Calculated properties

Crystal & Symmetry & System & Method & Remark & Theoretical smallest direct gap [eV] & observed \\
\hline
tetragonal CsPbI$_{3}$ & P4/mbm & - & HSE06+D3(BJ) & - & 2.125 & - \\
t-ZrO$_{2}$ & - & - & B3LYP & - & 6.055 & ZrO2 (tetragonal, P42/nmc): smallest direct gap 5.87 eV (film, nanostructure, 5 nm layers in Al2O3 nanolaminate, Al2O3 absorption subtracted, optical transmission and reflection) \\
trigonal InGaN$_{2}$ & P3m1 & - & GW (G0W0 from PBE) & - & 0.921 & In0.5Ga0.5N (alloy, wurtzite, P63mc): band gap 1.75 eV (film, 295 K, optical absorption) \\
MgPbO2 & P4/nmm & +0.8% uniaxial strain along [001] & WC & - & 1.804 & - \\
hexagonal Mo$_{3}$HfS$_{8}$ & P-6m2 & - & GFN1-xTB (tight binding) & doubtful: it relaxed to a cell whose proportions differ from the given one's by over 8% & 0.908 & - \\
trigonal InAl$_{2}$Sb$_{3}$ & P3m1 & - & GW (G0W0 from LDA) & - & 1.073 & - \\
Mg2Cd2Se3Te & P3m1 & - & PBE0 & - & 2.500 & - \\
ZrPtS$_{4}$ & - & two-dimensional crystal & HSE06 & - & 2.075 & - \\
sphalerite (ZnS) & - & +0.5% uniaxial strain along [110] & HSE06@PBE & - & 3.129 & unstrained ZnS (zincblende, F-43m): band gap 3.54 eV (300 K, direct) \\
orthorhombic AgInSeS & I2$_{1}$2$_{1}$2$_{1}$ & on the lattice of AgGaSeS & PBE0@PBE & - & 2.053 & - \\
trigonal GaAl$_{3}$N$_{4}$ & P3m1 & - & GW (G0W0 from PBE) & - & 5.016 & Al0.75Ga0.25N (alloy, wurtzite, P63mc): band gap 5.25 eV (film, 300 K, deep-UV photoluminescence) \\
monoclinic Be$_{2}$Cd$_{2}$SeTe$_{3}$ & C2 & - & PBEsol & - & 1.542 & - \\